Simulation summary

rhombohedral CNH₆F (space group R3m), +1.5% biaxial strain in the (0001) plane, other dimensions held by HSE06+BSE → exciton binding energy (lowest direct state) 2.063 eV, E_opt (first bright exciton) 6.337 eV, BSE refractive index at 589 nm 1.490
tetragonal SrO (space group P4₂/mnm), on the lattice of BaO by G0W0+BSE → BSE refractive index at 589 nm 1.874; vs observed: unstrained SrO (rock-salt, Fm-3m): refractive index 1.87 (at 589 nm)
orthorhombic Zr₂TiVAs₂ (space group Immm) by SCAN+rVV10 → atomic volume 17.0 Å^3/atom
Ba2Ag3P (space group Pmm2) by MS0 (remark: doubtful: it includes the strain energy of another functional's geometry) → heat of formation -0.50 eV atom⁻¹
beta-Sn, -3.6% uniaxial strain along [100] by HSE12s → atomic volume 27.0 Å^3/atom; vs observed: unstrained Sn (I41/amd): volume 27.05 Å³/atom (diffraction)
tetragonal La₆InAgZn₄ (space group I4/mmm), +2.4% uniaxial strain along [001] by PET-OMat-S (machine-learned potential) (remark: without LO-TO splitting) → highest optical phonon frequency at Γ 124 1/cm
cubic TiPt₂In (space group Fm3̄m), on the lattice of TiNi2In by HSE06 → DOS within ~0.2 eV of E_F 0.522 states/eV per atom, average electron speed at the Fermi level 5.937 10⁵ m/s
rhombohedral TaS₂ (space group R3̄m), -2.4% uniaxial strain along [1-100], other dimensions held by r²SCAN+D3(BJ) → DOS within ~0.2 eV of E_F 0.469 states/eV per atom, average electron speed at the Fermi level 5.591 10⁵ m/s, energy difference ΔE with respect to the unstrained lattice 6.382 meV/atom, longitudinal stress in uniaxial tension (+) or compression (−) -4.496 GPa
rhombohedral MnTiF₆ (space group R3̄), on the lattice of MnNiF6 by BLYP → maximum atom-resolved spin moment 4.444 μ_B
RuRh3 (space group Pmmm) by PET-MAD-S 1.6 (machine-learned potential) → heat of formation 0.04 eV atom⁻¹
Cs2PbClI4Br (space group I4mm) by r2SCAN → crystal density 4.665 g/cm3, average nearest-neighbor distance ⟨d_NN⟩ 3.117 Å, a 8.197 Å, c-axis length 11.61 Å, mean nearest-neighbour distance of Br 2.789 Å, mean nearest-neighbour distance of I 2.959 Å
rhombohedral CsKBr₂ (space group R3̄m) by r²SCAN+SOC → calculated direct gap E_g,dir 4.745 eV